- CoCdC$_{2}$O$_{6}$ in R$\bar{3}$: PET-OMat-S (machine-learned potential) transverse speed of sound in a polycrystal 3.058 km/s, elastic Debye temperature 461.1 K
- beta-Si$_{3}$N$_{4}$ in P6$_{3}$/m, substitutional oxygen on the nitrogen site (site 1 of 2), 1 of 16 replaced: DFT (LDA) lattice constant a 7.527 Å, lattice constant c 2.948 Å, mean distance from the doped site to its 3 nearest neighbours 1.788 Å, change in volume per atom 0.564 %
- montroydite (HgO) in Pnma, substitutional nitrogen on the oxygen site, 1 of 16 replaced: r²SCAN+D3(BJ) lattice constant a 6.646 Å, lattice constant b 5.518 Å, lattice constant c 3.559 Å, mean distance from the doped site to its 2 nearest neighbours 2.042 Å, change in volume per atom 0.397 %
- Ni$_{4}$Mo in I4/m: DFT (PBE) lattice constant a 5.731 Å, lattice constant c 3.558 Å, density 9.397 g/cm³, mean distance to the nearest neighbour 2.537 Å, shortest distance between two atoms 2.535 Å [observed: a = 5.724, c = 3.564 Å (tetragonal, X-ray diffraction)]
- SnSiGe$_{2}$(11$\bar{2}$0) surface in R3m, d$_{slab}$ = 4.1 Å, hydrogen termination: DFT (PBEsol) electron affinity 3.1 eV
- MoSe$_{2}$, nanosheet: DFT (PBEsol) ionization potential 5.4 eV
- WNbS$_{2}$Te$_{2}$ in P3m1, substitutional bismuth on the tellurium site (next to 3 Nb), 12.5% Bi doping: DFT (LDA) density of states within about 0.4 eV of the Fermi level 0.405 states/eV per atom
- Ti$_{2}$N$_{2}$ClBr in R3m, substitutional sulfur on the chlorine site, 1 of 4 replaced: DFT (LDA) theoretical widest gap near the Fermi level 0.558 eV, theoretical gap between filled and empty levels 0.000 eV
- MnMgN$_{2}$(110) surface in I$\bar{4}$2d, d$_{slab}$ = 9.6 Å: RPBE (remark: doubtful) work function 3.6 eV
- Ag2Cu15PbN6 in C2/m: DFT (PBE) theoretical gap between filled and empty levels 0.000 eV
- Al$_{2}$CdS$_{4}$ in I4$_{1}$/amd, substitutional indium on the cadmium site, 1 of 4 replaced: vdW-DF2 (remark: doubtful: it includes the strain energy of another functional's geometry) substitution energy 1.5 eV
- In$_{4}$Se$_{3}$S in P3m1, neutral sulfur-site vacancy, 32-atom supercell, elemental reference states: MACE-MPA-0+D3(BJ) (machine-learned potential) defect formation energy 2.7 eV
- SrBi2O6 in P-31m, (11-20) surface, 11.1 Å film: DFT (LDA) electron affinity 6.3 eV
- Ti$_{2}$ZrHfSi$_{4}$ in P$\bar{1}$, substitutional gallium on the silicon site (next to 1 Hf, 2 Si, 4 Ti and 2 Zr), 1 of 16 replaced: DFT (r2SCAN) substitution energy 0.4 eV
- SnMg$_{2}$SiN$_{4}$ in I$\bar{4}$: DFT (PBEsol) lowest optical phonon at the zone centre (negative if imaginary) 225.7 cm⁻¹
- ZrTiSe4 in P2/m, sheet, 1 layer: vdW-DF-cx theoretical band gap 0.0 eV
- MoTe2, sheet: hybrid DFT (HSE06) theoretical band gap 1.5 eV
- MoSSe in P$\bar{6}$m2, substitutional antimony on the molybdenum site (next to 6 S), 1 of 8 replaced: r²SCAN+D3(BJ) theoretical widest gap near the Fermi level 0.358 eV, theoretical gap between filled and empty levels 0.000 eV [observed: MoSSe (P3m1): band gap 1.96 eV (film, 1 layer, 13 K, scanning tunnelling spectroscopy)]
- 4H-SiC(10$\bar{1}$0) surface, d$_{slab}$ = 5.4 Å, hydrogen termination: revPBE+D3(BJ) theoretical smallest direct gap 3.204 eV [observed: bulk SiC (3C, F-43m): smallest direct gap 5.8 eV (X5v-X1c critical point transition, assigned with band calculation, reflectivity)]
- SnGe$_{5}$(100) surface in C2/m, d$_{slab}$ = 12.5 Å, hydrogen termination: DFT (PBE) electron affinity 4.1 eV
- CuI in P4/nmm: GLLB-SC hole mass (harmonic mean over directions) 0.508 m_e [observed: CuI (γ, F-43m): hole mass 1.4 m_e]
- NbScO$_{4}$(001) surface in I4$_{1}$/a, d$_{slab}$ = 8.0 Å: DFT (PBEsol) ionization potential 7.6 eV
- fcc Ca in Fm-3m, (110) surface, 9.8 Å film: MEAM (force field) surface energy 0.5 J/m²
- KCsS in F$\bar{4}$3m: DFT (r2SCAN) (remark: doubtful: it includes the strain energy of another functional's geometry) energy of formation -1.2 eV per atom